| Crystal | Symmetry | System | Method | Remark | Result | observed |
|---|---|---|---|---|---|---|
| Ag$_3$Al | Pm$\bar{3}$m | - | HSE06 | - | computed E$_{gap}$ 0.0 eV | - |
| C$_3$BrN | P2$_1$/m | at 2 GPa | r2SCAN+D3(BJ) | - | mean atomic volume 16 A^3/atom | - |
| TiMo5Pt2 | P-4m2 | - | optB88-vdW | - | D(E) averaged from about 0.2 eV below to about 0.2 eV above E$_F$ 1.103 states/eV per atom | - |
| Co$_4$Ni$_5$ | I4/mmm | - | r²SCAN | without LO-TO splitting | maximum zone-center phonon frequency (no LO-TO splitting) 280 1/cm | - |
| MnAl | Pm$\bar{3}$m | -1% biaxial strain in the (111) plane | LDA | - | mean atomic volume 12 A^3/atom | - |
| Ga2Al2As3Sb | Amm2 | - | r²SCAN | - | CBM effective mass 0.09 m0 | - |
| zinc-blende CdTe | F$\bar{4}$3m | -1.6% uniaxial strain along [110] | bond-order (force field) | - | mean atomic volume 34 A^3/atom | unstrained CdTe (F-43m): volume 34.01 Å³/atom (diffraction) |
| TiWPtCu | Pmmm | - | GGA-PBEsol | - | computed E$_{gap}$ 0.0 eV | - |
| Sc$_3$Ru$_2$Cd | P4/mmm | - | HSE06 | - | compression modulus 99 GPa | - |
| CsRbAgSb | Ama2 | - | r²SCAN | - | longest Ag–neighbour distance in the first coordination sphere 2.698 Å | - |
| LiScTe$_2$ | P$\bar{3}$m1 | - | r²SCAN | without LO-TO splitting | maximum zone-center phonon frequency (no LO-TO splitting) 307 1/cm | - |
| ZnSiN$_2$ | R3m | -1.5% biaxial strain in the (10-10) plane, other dimensions held | HSE06+D3(BJ) | - | computed E$_{gap}$ 2.1 eV | - |
| Al$_3$GaO$_4$ | C2 | - | LDA | - | computed E$_{gap}$ 2.2 eV | - |
| FeSi-type RuSi | P213 | -3% biaxial strain in the (111) plane | HSE06 | doubtful | computed E$_g$ (direct) 0.618 eV | unstrained RuSi (P213): band gap 0.31 eV (activated resistivity) |
| TaCu2Al | P4mm | - | GGA-PBEsol | - | electrical resistivity at 300 K 13 μΩ·cm | - |
| Mg2Cd2SSe3 | P3m1 | +2% biaxial strain in the (11-20) plane | r²SCAN | - | static ε$_r$ 8 | - |
| AlB$_3$As$_4$ | R3m | at 10 GPa | HSE12 | doubtful | computed E$_g$ (direct) 2.096 eV | - |
| NbVInC | P$\bar{3}$m1 | - | r2SCAN+D3(BJ) | - | D(E) averaged from about 0.2 eV below to about 0.2 eV above E$_F$ 0.599 states/eV per atom | - |
| NbIrCo$_2$ | P4/mmm | -0.8% biaxial strain in the (110) plane | r²SCAN | - | lattice strain Δd/d$_0$ of the (110) planes 0.507 % | - |
| half-Heusler TiPtGe | F-43m | +1.5% biaxial strain in the (110) plane | evGW0@r2SCAN | - | computed E$_g$ (direct) 2.202 eV | - |
| BeCd$_5$Te$_6$ | R3 | - | MACE-MPA-0+D3(BJ) (machine-learned potential) | - | lowest Γ-point phonon frequency excluding acoustic modes (imaginary reported as negative) 28.71 1/cm | - |
| Rb$_3$ZnF$_6$ | P$\bar{1}$ | on the lattice of K3ZnF6 | r²SCAN | without LO-TO splitting | maximum zone-center phonon frequency (no LO-TO splitting) 500 1/cm | - |
| LaNi4Zn | Cmmm | - | PBEsol+DMFT | - | maximum dynamically screened moment of a d shell in the paramagnetic state 0.116 μ_B; largest instantaneous d-electron local moment 1.003 μ_B; mass enhancement m*/m 1.548 | - |
| Cs$_2$RbIrH$_6$ | Fm$\bar{3}$m | - | PET-OMAD-S+D3(BJ) (machine-learned potential) | - | isotropic shear modulus μ (Hill approximation) 15.81 GPa; E$_{VRH}$ 39.94 GPa; elastic stiffness constant C$_{11}$ 49.61 GPa; elastic stiffness constant C$_{12}$ 17.32 GPa; elastic stiffness constant C$_{44}$ 15.60 GPa; Voigt-Reuss-Hill Poisson ratio ν$_{VRH}$ 0.263 | - |